Computed values

GFN1-xTB (tight binding) predicts that hexagonal TaMo3S8 [P-6m2, No. 187] ((0001) in-plane biaxial strain of +4.5%) (remark: doubtful: it relaxed to a cell whose proportions differ from the given one's by over 8%) has an average volume per atom of 19 Å³ per atom.

DFT-PBEsol gives Ba3ZrHf2O9 [P-3m1] an E_f of -3.5 eV atom⁻¹.

WC gives monoclinic Hf2NbTi3C6 [C2/m, No. 12] a density of states within about 0.4 eV of the Fermi energy of 0.215 states/eV per atom.

DFT-r2SCAN predicts that tetragonal Zn3Sn [I4/mmm, No. 139] has an average volume per atom of 18 Å³ per atom.

DFT-PBE predicts that rhombohedral MgGeO3 [R-3, No. 148] (lattice parameters set to MgTiO3 values) has a K0 of 135 GPa. In experiments on unstrained MgGeO3 (ilmenite, R-3), the bulk modulus is 187 GPa (cubic-anvil XRD).

DFT-PBE gives V4AlC3 MAX phase [P6_3/mmc, No. 194] a maximum site-projected spin moment of 0.000 μ_B.

PET-MAD-S 1.6 (machine-learned potential) gives NiSi2 [Fm-3m] (at 8 GPa) an average volume per atom of 12 Å³ per atom. In the lab, NiSi2 (Fm-3m) at ambient pressure shows a volume of 13.17 Å³/atom (diffraction).

rev-vdW-DF2 gives monoclinic MnFeP2S6 [C2, No. 5] a lattice parameter a of 5.905 angstrom, a b lattice parameter of 10.22 angstrom, a lattice parameter c of 6.598 angstrom, a ρ of 3.194 g/cm3, a mean NN distance of 2.140 angstrom and a β (conventional cell) of 107.5 deg.

optB88-vdW predicts that InC6 [P6/mmm] (remark: doubtful: it includes the strain energy of another functional's geometry) has an E_f of 0.2 eV atom⁻¹.

DFT-PBEsol gives CuPt-ordered In2AsSb [R3m] (-0.75% biaxial strain in the (10-10) plane) an average volume per atom of 31 Å³ per atom.

GW (G₀W₀@PBE) predicts that tetragonal CaTiO3 [P4mm, No. 99] (lattice parameters set to PbTiO3 values) has a computed minimum direct band gap of 4.736 eV. As measured, unstrained CaTiO3 (orthorhombic perovskite, Pnma) has a smallest direct gap of 3.5 eV (Gamma-Gamma, approximate).

AM05 predicts that tetragonal NbSiAs [P4/nmm, No. 129] has a density of states within about 0.2 eV of the Fermi energy of 0.197 states/eV per atom.

DFT-PBE predicts that monoclinic ScBN2 [Cm, No. 8] ((001) in-plane biaxial strain of +2%) has an electron effective mass of 0.91 m₀.

DFT-r2SCAN predicts that epsilon-FeSi (-1.6% [111] uniaxial strain) has an elastic strain energy of 3.860 meV per atom and a tension-positive uniaxial stress of -7.206 GPa.

r2SCAN+rVV10 gives cubic LaAu2In [Fm-3m, No. 225] (lattice parameters set to TbAu2In values) a density of states within about 0.2 eV of the Fermi energy of 0.383 states/eV per atom and an average vF of 8.077 10⁵ m/s.

PET-OMat-S+D3(BJ) (machine-learned potential) predicts that trigonal K2BaMgP2O8 [P-3m1, No. 164] has an average volume per atom of 13 Å³ per atom.